Computed values

1. Sc3PtIn2 (P-3m1): r2SCAN formation energy -0.72 eV atom⁻¹
2. Cs<sub>2</sub>KTlW<sub>2</sub>S<sub>8</sub> (Pmc2<sub>1</sub>): HSE06+D3 formation energy -0.93 eV atom⁻¹
3. BaSnO<sub>3</sub> (P6<sub>3</sub>/mmc): r2SCAN formation energy -2.44 eV atom⁻¹
4. Cs<sub>6</sub>HfTeF<sub>8</sub> (Fm-3m): r2SCAN+rVV10 formation energy -3.07 eV atom⁻¹
5. Sr<sub>3</sub>RhZn<sub>2</sub> (Pnma): r2SCAN+rVV10 formation energy -0.29 eV atom⁻¹
6. PbVBO<sub>5</sub> (P3<sub>1</sub>21): r2SCAN+rVV10 formation energy -2.31 eV atom⁻¹
7. OsO2 (P42/mnm): r2SCAN formation energy -1.05 eV atom⁻¹ [observed: formation enthalpy = -70.4 kcal/mol, or -1.02 eV/atom (298 K)]
8. rhombohedral NaNbO<sub>3</sub> (R3c): r2SCAN+rVV10 formation energy -2.80 eV atom⁻¹ [observed: NaNbO3 (Pbcm): formation enthalpy = -1315.9 kJ/mol (298 K)]
9. LiCaCuAl (F-43m): PBEsol formation energy -0.13 eV atom⁻¹
10. (COS)<sub>2</sub>(CO<sub>2</sub>)<sub>9</sub> (P-1): r2SCAN+rVV10 formation energy -1.22 eV atom⁻¹
11. Zn<sub>2</sub>Sb(BO<sub>3</sub>)<sub>3</sub> (P-3c1): r2SCAN+rVV10 formation energy -2.10 eV atom⁻¹
12. Lu<sub>3</sub>GeV<sub>7</sub>WO<sub>24</sub> (P1): HSE06 formation energy -2.67 eV atom⁻¹
13. Sc<sub>3</sub>C<sub>2</sub> (Fddd): PBEsol formation energy -0.50 eV atom⁻¹
14. Ti<sub>5</sub>Si<sub>3</sub>N (P6<sub>3</sub>/mcm): r2SCAN formation energy -1.10 eV atom⁻¹
15. Sr<sub>2</sub>SnO<sub>4</sub> (Pbam): r2SCAN formation energy -2.61 eV atom⁻¹
16. K2Ti3Te4 (C2/m): r2SCAN+rVV10 formation energy -0.79 eV atom⁻¹
17. CdPtW<sub>3</sub>Se<sub>12</sub> (P312): HSE06+D3 formation energy -0.02 eV atom⁻¹
18. K<sub>4</sub>Ge<sub>3</sub>Si<sub>20</sub> (Pm-3n): r2SCAN formation energy -0.03 eV atom⁻¹
19. Zr<sub>4</sub>C<sub>3</sub>O<sub>2</sub> (R-3m): r2SCAN formation energy -1.82 eV atom⁻¹
20. AlF<sub>3</sub> (Cmcm): r2SCAN formation energy -3.86 eV atom⁻¹ [observed: AlF3 (R-3c): formation enthalpy = -1505 kJ/mol (298 K)]
21. Li<sub>2</sub>Si<sub>4</sub>O<sub>9</sub> (P-1): r2SCAN formation energy -2.88 eV atom⁻¹
22. Ca4Al2Sb2Se3 (C2/m): r2SCAN formation energy -1.44 eV atom⁻¹
23. RbSc<sub>6</sub>N<sub>3</sub>S<sub>4</sub> (P-3m1): r2SCAN formation energy -1.99 eV atom⁻¹
24. LiLa<sub>2</sub>CoO<sub>6</sub> (R-3): r2SCAN formation energy -2.59 eV atom⁻¹
25. Pb<sub>2</sub>GeO<sub>4</sub> (P4<sub>2</sub>/mbc): r2SCAN formation energy -1.49 eV atom⁻¹
26. Th<sub>2</sub>Pt<sub>2</sub>Sn (P4/mbm): r2SCAN formation energy -1.22 eV atom⁻¹
27. TlCu3S2 (P-3m1): r2SCAN+rVV10 formation energy -0.24 eV atom⁻¹ [observed: TlCu3S2 (C2/m): formation enthalpy = -159 kJ/mol, or -0.275 eV/atom (298 K, EMF)]
28. NiSiTe (P2<sub>1</sub>3): r2SCAN+rVV10 formation energy -0.11 eV atom⁻¹
29. BiVMoO<sub>7</sub> (P2<sub>1</sub>): r2SCAN+rVV10 formation energy -2.05 eV atom⁻¹
30. Li<sub>2</sub>La<sub>8</sub>Si<sub>6</sub>O<sub>24</sub>(O<sub>2</sub>) (P-6): r2SCAN formation energy -3.31 eV atom⁻¹
31. Ni<sub>9</sub>IrGe<sub>2</sub> (Cmmm): r2SCAN formation energy -0.11 eV atom⁻¹
32. TiGe<sub>7</sub>Si<sub>8</sub>S<sub>32</sub> (P-4): r2SCANh formation energy -0.64 eV atom⁻¹